Task: estimate the DFT-PBEsol result for CaZrPt6B (space group P4mm).
Answer: density of states N(E) averaged over approximately E$_F$ ± 0.4 eV 0.320 states/eV per atom

Task: estimate the DFT-PBEsol result for CaIrO3 (space group Cmcm).
Answer: density of states N(E) averaged over approximately E$_F$ ± 0.4 eV 0.493 states/eV per atom and spin polarization around the Fermi energy -6.81 %

Q: What does DFT-PBEsol give for AlZr$_2$C MAX phase (space group P6$_3$/mmc, No. 194)?
A: The density of states N(E) averaged over approximately E$_F$ ± 0.4 eV is 0.411 states/eV per atom.

Task: estimate the DFT-PBE result for Ta$_2$Zr$_3$C$_5$ (space group C2/m, No. 12).
Answer: density of states N(E) averaged over approximately E$_F$ ± 0.4 eV 0.276 states/eV per atom

Q: What does DFT-PBEsol give for a gallium-for-silicon substitution (Ga$_{\mathrm{Si}}$) in AlBaSi (space group P$\bar{6}$m2, No. 187) (25% Ga)?
A: The density of states N(E) averaged over approximately E$_F$ ± 0.4 eV is 0.547 states/eV per atom.

Q: What does DFT-r2SCAN give for Pt$_8$GeSi$_3$ (space group C2/m, No. 12)?
A: The density of states N(E) averaged over approximately E$_F$ ± 0.4 eV is 0.248 states/eV per atom.

Q: What does DFT-PBE give for a tin-for-aluminum substitution (Sn$_{\mathrm{Al}}$) in CuAl (space group R$\bar{3}$m, No. 166) (1 in 16)?
A: The density of states N(E) averaged over approximately E$_F$ ± 0.4 eV is 0.329 states/eV per atom.

Q: What does DFT-PBEsol give for a bromine-for-sulfur substitution (Br$_{\mathrm{S}}$) in CrCs$_2$S$_2$ (space group Ibam, No. 72) (12.5% Br)?
A: The density of states N(E) averaged over approximately E$_F$ ± 0.4 eV is 0.367 states/eV per atom, the spin polarization around the Fermi energy is 94.47 %, the net spin magnetic moment per cell is 17 μB and the largest local magnetic moment (spin contribution) is 3.293 μB.

Q: What does r²SCAN+rVV10 give for a neutral missing platinum atom (v$_{\mathrm{Pt}}$) (site 3 of 3) in NiPtSi$_2$ (space group Pm, No. 6) (24-atom cell)?
A: The density of states N(E) averaged over approximately E$_F$ ± 0.4 eV is 0.291 states/eV per atom.

Q: What does PBE+D3 give for In$_3$NAs$_2$ (space group P3m1, No. 156)?
A: The density of states N(E) averaged over approximately E$_F$ ± 0.4 eV is 0.120 states/eV per atom.

In the lab, CoMnSi (Pnma) shows an ordered moment of 2.6 μB (for Mn, at 4.2 K, by neutron diffraction).
Q: What does DFT-r2SCAN give for CoMnSi (space group Pnma, No. 62)?
A: The density of states N(E) averaged over approximately E$_F$ ± 0.4 eV is 0.400 states/eV per atom, the spin polarization around the Fermi energy is -34.39 % and the largest local magnetic moment (spin contribution) is 3.113 μB.

Q: What does DFT (LDA) give for a neutral Hf vacancy (16-fold site) in Hf3Ni2Si3 (space group Cmcm) (48-atom cell)?
A: The density of states N(E) averaged over approximately E$_F$ ± 0.4 eV is 0.529 states/eV per atom.

Task: estimate the LAK result for HfTaMoNb2C5 (space group Imm2).
Answer: density of states N(E) averaged over approximately E$_F$ ± 0.4 eV 0.351 states/eV per atom

Q: What does DFT-PBEsol give for a neutral missing carbon atom (v$_{\mathrm{C}}$) in HfTi$_2$CN$_2$ (space group Cm, No. 8) (under -1.5% of biaxial strain in the (11-20) plane, 24-atom cell)?
A: The density of states N(E) averaged over approximately E$_F$ ± 0.4 eV is 0.345 states/eV per atom.

Task: estimate the revTPSS result for Pd substituting for Au in Li2AuGe (space group F-43m) (1 in 8) (remark: doubtful: the k-mesh, or the interpolation on it, may be too coarse).
Answer: density of states N(E) averaged over approximately E$_F$ ± 0.4 eV 0.255 states/eV per atom

Task: estimate the DFT-r2SCAN result for WZrC (space group P3m1, No. 156).
Answer: density of states N(E) averaged over approximately E$_F$ ± 0.4 eV 0.443 states/eV per atom

Task: estimate the DFT-PBE result for a neutral tungsten-on-molybdenum antisite (W$_{\mathrm{Mo}}$) in MoWTaP$_3$ (space group Amm2, No. 38) (30-atom cell).
Answer: density of states N(E) averaged over approximately E$_F$ ± 0.4 eV 0.406 states/eV per atom

Q: What does DFT-PBEsol give for HfTa2Mo2WC6 (space group Pm)?
A: The density of states N(E) averaged over approximately E$_F$ ± 0.4 eV is 0.390 states/eV per atom and the E$_{mix}$ (ref. HfTa$_2$Mo$_3$C$_6$ and HfTa$_2$W$_3$C$_6$, both Pm) is -2.516 meV per atom.

Task: estimate the DFT-PBEsol result for a germanium-for-aluminum substitution (Ge$_{\mathrm{Al}}$) in AlCuRu$_2$ (space group Pmn2$_1$, No. 31) (25% Ge).
Answer: density of states N(E) averaged over approximately E$_F$ ± 0.4 eV 0.966 states/eV per atom

Q: What does DFT-PBE give for MnCoB4 (space group Pmm2)?
A: The density of states N(E) averaged over approximately E$_F$ ± 0.4 eV is 0.303 states/eV per atom.

Q: What does WC give for Ta2NbAsC2 (space group Pm)?
A: The density of states N(E) averaged over approximately E$_F$ ± 0.4 eV is 0.532 states/eV per atom.

Task: estimate the DFT-r2SCAN result for a palladium-for-gold substitution (Pd$_{\mathrm{Au}}$) in AuSrSi$_3$ (space group I4mm, No. 107) (1 in 5).
Answer: density of states N(E) averaged over approximately E$_F$ ± 0.4 eV 0.281 states/eV per atom

Task: estimate the DFT-PBEsol result for Sr$_2$AsH (space group P4/mmm, No. 123) (under -1% of biaxial strain in the (001) plane (on the ordered crystal's own axes)).
Answer: density of states N(E) averaged over approximately E$_F$ ± 0.4 eV 0.028 states/eV per atom

Q: What does DFT-PBEsol give for an indium-for-silicon substitution (In$_{\mathrm{Si}}$) (next to 1 Ge and 3 Sn) in Si$_2$GeSn (space group P3m1, No. 156) (12.5% In)?
A: The density of states N(E) averaged over approximately E$_F$ ± 0.4 eV is 0.174 states/eV per atom.